Computed values

inverse spinel Mn2FeO4 (#74); PBE+U; magnetic moment 0.0 μB per atom; vs experiment: Mn2FeO4 (spinel): saturation moment per atom = 0.221 μB
defect chalcopyrite ZnAl2Te4; DFT-HSE06; calculated electronic band gap 2.5 eV
orthorhombic CoVO3 (#63); r2SCAN+U; magnetic moment 0.8 μB per atom
rhombohedral LuFe2O4 (#166); DFT-r2SCAN; largest atomic magnetic moment 3.55 μ_B; saturation magnetization 0.00 T; magnitude of the spin polarisation P at the Fermi energy 0.0 %; vs experiment: saturation moment per atom = 0.4143 μB (charge-ordered layered rhombohedral-derived, magnetisation)
tetragonal ordered Hf0.5Zr0.5O2 (#119); a fit to the RPA's screening (on r2SCAN's bands); screening wave vector 1.38 Å⁻¹
Nb4I13Br3 (P1); DFT-HSE06; calculated electronic band gap 1.2 eV
BaAl2S4 (P4/nbm); DFT-r2SCAN; density 2.94 g cm⁻³; signed distance to the hull of all other phases (positive above) -39 meV/atom; cohesive energy (E_coh) 4.74 eV atom⁻¹
Rb3SbTe4 (I-43m); r2SCAN+rVV10; density 4.47 g cm⁻³; signed distance to the hull of all other phases (positive above) 22 meV/atom; cohesive energy (E_coh) 2.73 eV atom⁻¹
Li7CuF9 (P1); DFT-r2SCAN; atomic volume 9 Å³ per atom
orthorhombic Zn4TlAs3 (#38); DFT-r2SCAN; density 6.64 g cm⁻³; signed distance to the hull of all other phases (positive above) 19 meV/atom; cohesive energy (E_coh) 2.25 eV atom⁻¹
orthorhombic KTe3 (#63); optB86b-vdW; atomic volume 36 Å³ per atom
orthorhombic La3NF6 (#44); DFT-HSE06; calculated smallest valence-to-conduction band separation at the same k-point 4.17 eV
Bi2Po3 (R-3m); rev-vdW-DF2; magnetic moment 0.0 μB per atom
trigonal WPN3 (#157); DFT-r2SCAN; density 8.56 g cm⁻³; signed distance to the hull of all other phases (positive above) 17 meV/atom; cohesive energy (E_coh) 5.63 eV atom⁻¹; electronic density of states at the Fermi level N(E_F) 0.21 per eV per atom
tetragonal VOF (#84); DFT-PBE; atomic volume 11 Å³ per atom
Li3CuMn4O12 (Imm2); DFT-r2SCAN; magnetic moment 0.4 μB per atom
KOH·5H2O (Cmm2); r2SCAN+rVV10; bulk modulus B 24 GPa; shear modulus G 13 GPa; Young's modulus 33 GPa
monoclinic LiMn2Zn2P3 (#8); r2SCAN+rVV10; magnetic moment 0.0 μB per atom
Ca4Bi2N (I4/mmm); DFT-PBE; magnetic moment 0.0 μB per atom
cubic Li6NiCl8 (#225); r2SCAN+U; magnetic moment 0.0 μB per atom
tetragonal TbCr2Si2 (#139); DFT-PBE; density 6.45 g cm⁻³; signed distance to the hull of all other phases (positive above) 57 meV/atom; electronic density of states at the Fermi level N(E_F) 0.35 per eV per atom
GdRhF6 (R-3); DFT-r2SCAN; density 5.21 g cm⁻³; signed distance to the hull of all other phases (positive above) 80 meV/atom; cohesive energy (E_coh) 4.87 eV atom⁻¹
K4PtSe5 (Pmma), no spin; r2SCAN+rVV10; atomic volume 27 Å³ per atom
monoclinic Y2TcO5 (#12); DFT-r2SCAN; atomic volume 13 Å³ per atom